Calculated properties

PbHgMoO5 in P-1, No. 2 by r2SCAN => theoretical density 7.18 g cm⁻³, cohesive energy Ec 4.42 eV atom⁻¹
Tl2SbF5 in Cmcm, No. 63 by PBE => ΔHf -2.09 eV atom⁻¹
Ga2CrMoO6 in R3, transition: Néel by r2SCAN linear response, Monte Carlo => Néel point calculated by the linear-response method 375 K
Nb2Co3Sn2 in P-4m2 by r2SCAN => volume per atom 15.9 Å³ per atom
HTT La2NiO4 by r2SCAN => theoretical density 7.09 g cm⁻³, formation energy ΔEcp relative to the most competing phases -1 meV/atom, cohesive energy Ec 6.38 eV atom⁻¹; vs experiment: La2NiO4 (Fmmm): density = 7.02 g/cm³ (powder, 298 K, from literature cell parameters, X-ray density)
Mo5CoB4 in P4/m, No. 83 by PBE => magnetization M 0.00 μ_B/atom
U3Sb2As3 in P2_1/m, No. 11 by r2SCAN+rVV10 => site magnetic moment (max.) 2.27 μB, spontaneous magnetization 0.17 T, absolute value of the spin polarization at EF 42 %, magnetic energy difference ΔE = E_other − EFM (lowest-energy other order) -13 meV per magnetic atom
Fe8N7 in R-3m by r2SCAN => formation energy ΔEcp relative to the most competing phases 68 meV/atom, electronic density of states at the Fermi level N(EF) 0.31 per eV per atom
RbCl in Pm-3m by DD-RSH-CAM with spin-orbit coupling => calculated band-gap energy 8.70 eV; vs experiment: RbCl (rocksalt, Fm-3m): band gap = 8.2 eV (80 K, direct, Γ15(3/2)-Γ1 interband threshold, optical absorption)
K4Mn3F12 in I4/mmm, No. 139 by r2SCAN+U => volume per atom 14.8 Å³ per atom; vs experiment: K4Mn3F12 (I41/amd): volume = 14.97 Å³/atom (diffraction)
TlBa2UO6 in Fm-3m, No. 225, no spin by r2SCAN+U => calculated band-gap energy 0.00 eV
vanadium dioxide(M1) by r2SCAN+U => volume per atom 9.8 Å³ per atom; vs experiment: volume = 9.79 Å³/atom (diffraction)
YFe2O4 in C2/m, No. 12 by r2SCAN+U => theoretical density 4.97 g cm⁻³, formation energy ΔEcp relative to the most competing phases 40 meV/atom
Rb2PdI5 in Cmmm, No. 65 by r2SCAN => calculated band-gap energy 0.00 eV
NaYNiRuO6 in Pc, No. 7 by r2SCAN+U => theoretical density 5.56 g cm⁻³
NiSbO4 in I4_1md, No. 109 by r2SCAN+U => theoretical density 6.37 g cm⁻³, formation energy ΔEcp relative to the most competing phases 65 meV/atom, electronic density of states at the Fermi level N(EF) 0.03 per eV per atom
Rb7Ca2Y7Se16 in R3m, No. 160 by r2SCAN+rVV10 => theoretical density 4.46 g cm⁻³, formation energy ΔEcp relative to the most competing phases 30 meV/atom, cohesive energy Ec 4.67 eV atom⁻¹
V7Al3 in I4/m, No. 87 by r2SCAN => magnetization M 0.00 μ_B/atom
CrCo4Ga2Si in P4/mmm, No. 123 by r2SCAN => theoretical density 8.40 g cm⁻³, cohesive energy Ec 4.31 eV atom⁻¹, electronic density of states at the Fermi level N(EF) 0.397 per eV per atom
TaPtSi in P-62m, No. 189 by r2SCAN => ΔHf -0.71 eV atom⁻¹
SrPbFe2O6 in Fm-3m by r2SCAN+rVV10 => magnetization M 0.79 μ_B/atom
hematite (ferric oxide) by r2SCAN+U => site magnetic moment (max.) 3.89 μB, spontaneous magnetization 0.00 T, magnetic energy difference ΔE = E_other − EFM (lowest-energy other order) -253.8 meV per magnetic atom; vs experiment: ordered moment = 4.9 μB (α, for Fe, 4.2 K), saturation magnetisation = 0.00276 T (hematite (α), weak parasitic ferromagnetism, approximate)
NiMnF4 in P2_12_12, No. 18 by r2SCAN+U => volume per atom 11.9 Å³ per atom
BaBiO2Cl in Cmmm by HSE06 => calculated smallest direct band-gap energy Eg,dir 3.79 eV; vs experiment: BaBiO2Cl (Cmcm): band gap = 3.71 eV (powder, UV-vis diffuse reflectance)